{"compound": "AlAsSe", "space_group": "P21/m, No. 11", "method": "RS-DDH", "calculated smallest direct gap [eV]": 1.931}
{"compound": "Cs4K2SbP", "space_group": "P-6m2, No. 187", "system": "+2% axial strain along [0001] at fixed cross-section", "method": "DFT (PBEsol)", "calculated smallest direct gap [eV]": 0.373}
{"compound": "LiCuGa2Se2S2", "space_group": "C2", "method": "r2SCAN-L", "calculated smallest direct gap [eV]": 1.527}
{"compound": "MgW5Se8", "space_group": "F-43m, No. 216", "method": "hybrid DFT (HSE06)", "calculated smallest direct gap [eV]": 0.726, "directionally averaged hole effective mass (harmonic mean) [mₑ]": 1.248}
{"compound": "AgHBr2", "space_group": "I4/mcm, No. 140", "method": "DFT (PBEsol)", "calculated smallest direct gap [eV]": 1.452}
{"compound": "tungstia (WO3)", "space_group": "P-421m, No. 113", "system": "under biaxial strain of +1.5% in the (110) plane", "method": "hybrid DFT (HSE06)", "calculated smallest direct gap [eV]": 2.386, "E(ε) − E(0) [meV/atom]": 4.266, "average in-plane stress (σxx + σyy)/2 (tensile > 0) [GPa]": 3.529, "measured": "unstrained WO3 (P21/c): smallest direct gap = 3.5 eV (direct optical gap, photoelectrochemical)"}
{"compound": "AgNCO", "space_group": "Cm, No. 8", "method": "hybrid DFT (HSE06)", "calculated smallest direct gap [eV]": 3.745, "directionally averaged hole effective mass (harmonic mean) [mₑ]": 1.431}
{"compound": "carbon dioxide (CO2)", "space_group": "P42/mnm, No. 136", "system": "under 4 GPa", "method": "sX-LDA", "calculated smallest direct gap [eV]": 8.998}
{"compound": "Rb4KNaBi2", "space_group": "P-6m2", "method": "hybrid DFT (HSE06)", "calculated smallest direct gap [eV]": 0.343}
{"compound": "Cd2Al2S2Se3", "space_group": "P-3m1, No. 164", "system": "fixed Mg2Al2S2Se3 cell", "method": "DFT (LDA)", "calculated smallest direct gap [eV]": 0.905}
{"compound": "Sr2SH2", "space_group": "P-3m1, No. 164", "system": "[1-100]–[0001] shear strain: +2.25%", "method": "hybrid DFT (HSE06)", "calculated smallest direct gap [eV]": 4.081, "median ħω of optical transitions [eV]": 7.894, "E(ε) − E(0) [meV/atom]": 1.089, "tangential stress [GPa]": 0.732}
{"compound": "BaZrPbO5", "space_group": "C2/c, No. 15", "method": "DFT (PBEsol)", "calculated smallest direct gap [eV]": 1.128}
{"compound": "Ag2AlH5", "space_group": "P4/mmm, No. 123", "system": "fixed Na2AlH5 cell", "method": "hybrid DFT (HSE06)", "calculated smallest direct gap [eV]": 0.861}
{"compound": "CdH12TeO9", "space_group": "R3, No. 146", "method": "hybrid DFT (HSE06)", "calculated smallest direct gap [eV]": 5.920}
{"compound": "CZGeS (Cu2ZnGeS4)", "space_group": "Ama2, No. 40", "system": "(001) biaxial strain, ε∥ = -3%, ε⊥ = 0", "method": "DFT (r2SCAN)", "calculated smallest direct gap [eV]": 0.923, "measured": "unstrained Cu2ZnGeS4 (Pmn21): smallest direct gap = 2.38 eV (300 K, electrolyte electroreflectance)"}
{"compound": "chalcopyrite-type zinc tin antimonide", "system": "under uniaxial strain of +3% in the [100] direction", "method": "hybrid DFT (HSE06)", "calculated smallest direct gap [eV]": 0.360, "E(ε) − E(0) [meV/atom]": 4.387, "tension-positive uniaxial stress [GPa]": 1.549, "measured": "unstrained ZnSnSb2 (I-42d): band gap = 0.4 eV"}
{"compound": "Na2Ba2UO2S4", "space_group": "P-1, No. 2", "method": "hybrid DFT (HSE06)", "calculated smallest direct gap [eV]": 2.769, "directionally averaged hole effective mass (harmonic mean) [mₑ]": 1.893}
{"compound": "RbMgCuTe2", "space_group": "I-4m2, No. 119", "method": "DFT (LDA)", "calculated smallest direct gap [eV]": 1.328}
{"compound": "Pb2BiNbO6", "space_group": "C2/m, No. 12", "method": "hybrid DFT (HSE06)", "calculated smallest direct gap [eV]": 2.864, "median ħω of optical transitions [eV]": 6.824}
{"compound": "C10H2F4O2S", "space_group": "P-1, No. 2", "system": "under 2 GPa", "method": "DD-RSH-CAM", "calculated smallest direct gap [eV]": 6.044}
{"compound": "Na2SnS2Te", "space_group": "Imm2", "method": "r2SCAN+rVV10", "calculated smallest direct gap [eV]": 1.930}
{"compound": "C5H10N2S2", "space_group": "C2/c, No. 15", "method": "r2SCANh", "calculated smallest direct gap [eV]": 4.508}
{"compound": "BeHgGe2N4", "space_group": "C222", "method": "hybrid DFT (HSE06)", "remark": "doubtful", "calculated smallest direct gap [eV]": 1.411}
{"compound": "Ga5NP4", "space_group": "Imm2, No. 44", "system": "fixed Ga5NAs4 cell", "method": "hybrid DFT (HSE06)", "calculated smallest direct gap [eV]": 0.875}
{"compound": "LuBiC3N6", "space_group": "R3", "system": "+2% biaxial strain in the (0001) plane, other dimensions held", "method": "DFT (PBEsol)", "calculated smallest direct gap [eV]": 2.714}
{"compound": "barium hexafluoronickelate(IV) (BaNiF6)", "space_group": "R-3m, No. 166", "method": "DFT (PBEsol)", "calculated smallest direct gap [eV]": 1.416}
{"compound": "CI3F", "space_group": "Pnma, No. 62", "system": "under 4.5 GPa", "method": "r2SCAN+rVV10", "calculated smallest direct gap [eV]": 1.819}
{"compound": "CdAl4SbAs3Se", "space_group": "Pm", "system": "+2.25% biaxial strain in the (100) plane, other dimensions held", "method": "DFT (r2SCAN)", "calculated smallest direct gap [eV]": 1.119}
{"compound": "GaSc2N3", "space_group": "Cmcm", "system": "Cmcm order with 44% unlike pairs", "method": "DFT (PBEsol)", "calculated smallest direct gap [eV]": 1.425}
{"compound": "MgWS4", "space_group": "P2/c", "method": "CAM-B3LYP", "remark": "doubtful", "calculated smallest direct gap [eV]": 2.830}
{"compound": "In3Ga2P2As3", "space_group": "Imm2, No. 44", "method": "TPSSh", "calculated smallest direct gap [eV]": 0.828}
{"compound": "NaInO2", "space_group": "R-3m", "system": "-2.4% uniaxial strain along [1-100]", "method": "hybrid DFT (HSE06)", "calculated smallest direct gap [eV]": 3.666, "E(ε) − E(0) [meV/atom]": 4.887, "tension-positive uniaxial stress [GPa]": -5.037, "measured": "unstrained NaInO2 (rhombohedral delafossite, R-3m): band gap = 3.9 eV (powder, diffuse reflectance spectroscopy)"}